First-principles data

[PBEsol] FeCo3 (space group #25): atomic volume = 10.7 Å³ per atom
[SCAN] Li2CdSi (space group #187): computed bandgap = 0.00 eV
[MACE-MPA-0 (machine-learned potential)] La5YO9 (space group #156), biaxially strained by -1.5% in the (11-20) plane: elastic strain energy = 2.946 meV per atom, mean in-plane stress σ∥ (positive = tensile) = -1.981 GPa
[PBE] Ge5Si3 (space group P3m1), +0.5% uniaxial strain along [11-20]: cell length a = 3.989 Å, c = 13.07 Å, crystal density = 4.113 g/cm^3, mean nearest-neighbor separation = 2.424 Å, shortest bond length from Si to its first coordination sphere = 2.359 Å, maximum distance from Si to its first-shell neighbors = 2.451 Å
[rSCAN] ordered PbS0.5Se0.5 (space group #38): hole effective mass (harmonic mean over directions) = 0.218 m_e
[r2SCAN] Pd3Au3Sn2 (space group #25), 4 GPa: maximum distance from Au to its first-shell neighbors = 3.009 Å, change in cell volume = -2.614 %
[rev-vdW-DF2] PtSSe, two-dimensional crystal, biaxial in-plane strain ε = +0.8%: elastic strain energy = 1.585 meV per atom, average in-plane stress (tensile positive) = 0.809 N/m
[PBEsol] FePtNi (space group #156): cell length a = 2.642 Å, c = 6.255 Å, crystal density = 13.60 g/cm^3, mean nearest-neighbor separation = 2.513 Å, shortest bond length from Ni to its first coordination sphere = 2.449 Å, maximum distance from Ni to its first-shell neighbors = 2.661 Å
[LDA] MnFe (space group #123), biaxially strained by -3% in the (100) plane (remark: doubtful): lowest zone-centre optic mode frequency (negative when imaginary) = 162.8 cm-1
[PBEsol] Li2Sr (space group Fd-3m): lowest zone-centre optic mode frequency (negative when imaginary) = 99.39 cm-1
[PBE] Ba3Mg2CdB3O9F3 (space group #146): crystal density = 4.412 g/cm^3, mean nearest-neighbor separation = 1.770 Å, cell length a = 9.064 Å, c = 12.80 Å, mean bond length between the Cd site and its 3 nearest neighbours = 2.175 Å
[PBE] ordered Ga0.5Al0.5As (space group #31): atomic volume = 23.8 Å³ per atom
[r2SCAN] NbTaN2 (space group Pmm2): crystal density = 11.56 g/cm^3, mean nearest-neighbor separation = 2.220 Å
[PET-OMat-S (machine-learned potential)] SrRuO3 (space group #140), biaxially strained by +0.75% in the (001) plane: atomic volume = 12.5 Å³ per atom; vs expt.: unstrained SrRuO3 (Pnma): volume 12.08 Å³/atom (diffraction)
[PET-OMat-S (machine-learned potential)] ZrMo3Fe3Sn6 (space group Cmm2): compression modulus = 120 GPa
[MS2] ordered Sn0.5Ge0.5SSe, two-dimensional crystal, uniaxially strained by -2% along a shortest lattice vector: VBM depth below vacuum = 5.88 eV
[PET-OMat-S (machine-learned potential)] Ga6Se7 (space group #11), 8 GPa: atomic volume = 19.6 Å³ per atom
[PBE] CoAuSe4 (space group #14), +2% biaxial strain in (001), no Poisson relaxation: mean nearest-neighbor separation = 2.484 Å, shortest bond length from Au to its first coordination sphere = 2.598 Å, maximum distance from Au to its first-shell neighbors = 3.059 Å
[r2SCAN] delta′-NbN (space group P63/mmc): Debye temperature ΘD from the average sound velocity = 693.8 K; vs expt.: NbN (hexagonal epsilon-NbN, P63/mmc): Debye temperature 738 K (ceramic, 300 K, from elastic constants, ultrasonic interferometry)
[PBE+D3(BJ)] Co5SbO12 (space group #12), [010]–[001] shear strain: +0.75%: magnetic moment = 0.22 μ_B/atom
[PBE] Fe2TiO5 (space group #36), uniaxial strain ∥ [100]: +3%, transverse dimensions constant: average electron effective mass = 2.32 m_e
[rigid-ion Morse (force field)] SnSi2O6 (space group #5), biaxially strained by +2.4% in the (100) plane (remark: doubtful: it relaxed to a cell whose proportions differ from the given one's by over 8%): atomic volume = 15.4 Å³ per atom
[LDA] Mn3Si (space group Pm-3m): density of states within about 0.2 eV of the Fermi energy = 1.154 states/eV per atom, mean magnitude of the group velocity on the Fermi surface = 2.147 10⁵ m/s, spin polarization near the Fermi level = 53.08 %, highest spin moment of any atom = 1.453 Bohr magnetons; vs expt.: Mn3Si (D0_3, Fm-3m): ordered moment 1.72 μB (for Mn, 4.2 K, C site)
[PET-OMAD-S (machine-learned potential)] Li2HfMoO6 (space group #5), biaxially strained by -1.6% in the (010) plane: atomic volume = 11.7 Å³ per atom
[LDA] ordered Hf0.25Ti0.75Si (space group #6): atomic volume = 14.8 Å³ per atom
[WC] Ba2BiSbO6 (space group #148) (remark: without LO-TO splitting): ω_max(Γ) = 638 cm-1
[r2SCAN] CoSe (space group #194), with the lattice vectors of TiSe: computed bandgap = 0.00 eV
[PBE] hcp Gd (space group P63/mmc): highest spin moment of any atom = 7.009 Bohr magnetons; vs expt.: ordered moment 6.44 μB (single crystal, for Gd, local 4f moment by spin density integration, below saturation at unstated measurement temperature, excludes conduction electron polarization, polarized neutron diffraction)
[r2SCAN] CuPt-ordered GaAs0.5Sb0.5 (space group #160): cell length a = 4.178 Å, c = 20.48 Å, crystal density = 5.408 g/cm^3, mean nearest-neighbor separation = 2.508 Å, shortest bond length from Ga to its first coordination sphere = 2.454 Å, maximum distance from Ga to its first-shell neighbors = 2.655 Å
[SevenNet-l3i5 (machine-learned potential)] LiNbO3-type ZnTiO3 (space group R3c): atomic volume = 10.6 Å³ per atom
[SevenNet-0 (machine-learned potential)] ordered Mg0.25Cd0.125Zn0.625O (space group #160), biaxially strained by +1.5% in the (0001) plane: elastic strain energy = 3.667 meV per atom, mean in-plane stress σ∥ (positive = tensile) = 2.998 GPa
[MACE-MPA-0 (machine-learned potential)] ordered Ge0.25Si0.75 (space group #160), biaxially strained by +1.2% in the (0001) plane (remark: without LO-TO splitting): ω_max(Γ) = 389 cm-1; vs expt.: Ge0.25Si0.75 (diamond-type random alloy, Fd-3m): highest zone-centre phonon 502 cm⁻¹ (film, 300 K, Raman scattering)